DFT results

chalcopyrite MgSiP2 [I-42d] (-2% uniaxial strain along [110]) was studied in DFT (PBEsol) (remark: doubtful), where its average ε_∞ equals 8.868 and its long-wavelength refractive index n_∞ averaged over polarisation directions equals 2.978. As measured, unstrained MgSiP2 (I-42d) has an electronic permittivity of 7.423 (single crystal, in the basal plane, ellipsometry).

Within DFT (PBEsol), CaSrCs2As2 [P-4m2] (remark: doubtful) is found to have an average ε_∞ of 6.337 and a long-wavelength refractive index n_∞ averaged over polarisation directions of 2.517.

RbScC2O6 [R-3] was studied in r²SCAN+D3(BJ)-ATM, where its average ε_∞ equals 2.762, its long-wavelength refractive index n_∞ averaged over polarisation directions equals 1.662 and its Δn (n_e − n_o) equals -0.246.

Within DFT (r2SCAN), TaLaCa2Se6 [R-3] (remark: doubtful) is found to have an average ε_∞ of 8.742 and a long-wavelength refractive index n_∞ averaged over polarisation directions of 2.957.